Computed values

Task: estimate the OFR2 result for In2Sb2Se3Te3 in Imm2, orthorhombic.
Answer: N(E) within ~0.2 eV of EF 0.508 states/eV per atom

Task: estimate the AM05 result for ZnN6 in C2, monoclinic ((001) plane strained biaxially by -2%).
Answer: hole conductivity effective mass (directional harmonic mean) 1.971 m_e

Q: What does GGA-PBEsol give for Ba2Ag4In3Ga in P-4m2?
A: The cell volume per atom is 25.2 Å3/atom.

Task: estimate the WC result for CrTe2 in C2/m, monoclinic (120-degree spiral spin configuration) (remark: doubtful).
Answer: ΔE relative to the FM-initialised state 51.52 meV per Cr atom

Q: What does vdW-DF give for Ru7Ir in I4/mmm, tetragonal?
A: The N(E) within ~0.2 eV of EF is 0.996 states/eV per atom.

Q: What does r2SCAN+rVV10 give for Ni4Cu5Sn3 in P3m1?
A: The theoretical energy gap is 0.00 eV.

Q: What does HSE give for CdHg3Zn4Te8 in P3m1?
A: The theoretical energy gap is 0.80 eV.

Task: estimate the GGA-PBEsol result for CoCu in Pm-3m, cubic.
Answer: magnetization M 0.72 μ_B/atom

Q: What does DFT-LDA give for Mg4LaAl3 in P4/mmm (-2% biaxial strain in the (100) plane)?
A: The theoretical energy gap is 0.00 eV.

Task: estimate the r2SCAN+D3(BJ) result for C16H20S2 in P-1, triclinic.
Answer: longest H–X distance (X = first-shell neighbor) 1.093 Å

Q: What does PET-OMat-S (machine-learned potential) give for RhCo6 in C2/m (+1.5% biaxial strain in the (001) plane)?
A: The elastic strain energy is 5.432 meV atom⁻¹ and the average in-plane normal stress (+ tensile, − compressive) is 5.053 GPa.

Q: What does GGA-PBEsol give for perovskite KTaO3?
A: The cell volume per atom is 12.7 Å3/atom.
When it is measured, the volume is 12.69 Å³/atom (298 K, diffraction).

Q: What does GGA-PBEsol give for La2Pd4Pt2Al in C2/m (+1.2% uniaxial strain along [001])?
A: The N(E) within ~0.2 eV of EF is 0.365 states/eV per atom, the elastic strain energy is 0.934 meV atom⁻¹ and the uniaxial tensile stress (negative in compression) is 1.343 GPa.

Task: estimate the r2SCAN+SOC result for Hf6CN2 in P-31m, trigonal ((10-10) plane strained biaxially by -0.5%).
Answer: cell volume per atom 15.6 Å3/atom

Q: What does PET-OMat-S (machine-learned potential) give for ScNbMnFe in P42/mmc (+4.5% biaxial strain in the (001) plane, other dimensions held)?
A: The elastic strain energy is 54.66 meV atom⁻¹ and the average in-plane normal stress (+ tensile, − compressive) is 10.81 GPa.

Task: estimate the SevenNet-l3i5 (machine-learned potential) result for PdCu4 in C2/m, monoclinic.
Answer: cell volume per atom 12.6 Å3/atom
Experimentally, PdCu4 (P42/m) has a volume of 12.44 Å³/atom (diffraction).